DFT results

cubic barium osmium oxide BaOsO3 (space group Pm-3m) / r²SCAN / largest atom-resolved magnetic moment 0.88 μ_B / magnetization 0.33 T / absolute DOS spin polarization at E_F 28 %
tetragonal ZrGeTe (space group P4/nmm) / rev-vdW-DF2 / atomic volume 21.7 Å³ per atom [experiment: volume 21.42 Å³/atom (diffraction)]